DFT results

[r²SCAN+rVV10] Be1 Cl6 Mg2 (C2): E_form = -2.0 eV per atom
[HSE06 hybrid DFT] lithium metaborate (LiBO2) (I-42d): calculated band gap E_g = 9.2 eV; vs measured: LiBO2 (P21/c): optical gap 7.56 eV (vacuum-UV transmission cutoff)
[DFT (PBEsol)] Li5 Pt4 (P-3m1): atomic volume = 14 Å³/atom
[r2SCAN meta-GGA] RbTi3Bi3Te (R-3m): E_form = -0.5 eV per atom